Calculated properties

Formula  Space group  System  Method  Remark  Result  measured
HfMnFeP2  F222  -  TM  -  D(E) averaged from about 0.4 eV below to about 0.4 eV above EF 0.575 states/eV per atom  -
AuZn5  P-62m  -1% biaxial strain in the (0001) plane  PBEsol+SOC  -  D(E) averaged from about 0.2 eV below to about 0.2 eV above EF 0.194 states/eV per atom  -
PtPb2  Fm-3m  -  LDA+SOC  without LO-TO splitting  highest optical phonon frequency at Γ 109 cm^-1  -
TiRhAl  P63/mmc  -  HISS  -  V/N 14.4 Å³ per atom  -
gold(I) cyanide (AuCN)  P6mm  -  r2SCAN+D3(BJ)  doubtful  c-axis length 5.073 Å  c = 5.098 Å (powder, 10 K, neutron diffraction)
ZrTiPdIn  P4mm  -  MACE-MPA-0 (machine-learned potential)  -  shear modulus (VRH average) 33.19 GPa; VRH-averaged elastic modulus E 90.17 GPa; elastic constant C11 135.1 GPa; elastic constant C12 78.65 GPa; elastic constant C13 99.66 GPa; elastic constant C33 133.1 GPa  -
ordered MgHf0.5Zr0.5Au2  P4/mmm  with the lattice vectors of Mg2HfZrRh4  SCAN+rVV10  -  D(E) averaged from about 0.2 eV below to about 0.2 eV above EF 0.405 states/eV per atom  -
K2Na4BiAs  Pmm2  -  PET-MAD-S 1.6 (machine-learned potential)  -  shear modulus (VRH average) 8.94 GPa; VRH-averaged elastic modulus E 22.13 GPa; Poisson's ratio (Hill) 0.238; aggregate compressional wave velocity VP 2.979 km s⁻¹; transverse sound velocity vt of the polycrystalline aggregate 1.747 km s⁻¹; Debye characteristic temperature from elastic data 181.3 K  -